Ta5W2C7 (space group R-3m), uniaxially strained by -1% along [1-100] by r2SCAN meta-GGA -> c-axis lattice parameter 53.89 Å, theoretical density 14.83 g/cm3, average nearest-neighbour interatomic distance 2.196 Å, shortest C–X distance (X in the first shell) 2.155 Å, maximum first-shell bond length around carbon 2.241 Å, mean strain normal to the load axis 0.278 %
Sr2NiTl2O6 (space group I4/mmm) by PBE+U -> magnetic moment per atom 0.00 μB/atom
SrMnO3 (space group Pm-3m) by LDA (VWN) (remark: not the ground state; doubtful) -> density of states within about 0.2 eV of the Fermi energy 0.360 states/eV per atom, spin polarization near the Fermi level 87.99 %
zinc-blende GaN (space group F-43m) by PBE+D3(BJ)+SOC -> atomic volume 11.6 A^3/atom; vs experimental value: GaN (P63mc): volume 11.52 Å³/atom (diffraction)
SiWO5 (space group I4mm) by DFT (PBE) (remark: doubtful) -> harmonic average of the effective mass of holes over crystal directions 1.389 m_0
Mn4PdO5 (space group P2/m) by PBE+U -> largest on-site spin moment 4.560 Bohr magnetons
hexagonal CdSe by RPBE+D3 -> atomic volume 29.3 A^3/atom; vs experimental value: volume 28.05 Å³/atom (diffraction)
ZrTi2TaSi8 (space group C222) by r2SCAN meta-GGA -> formation enthalpy -0.48 eV atom⁻¹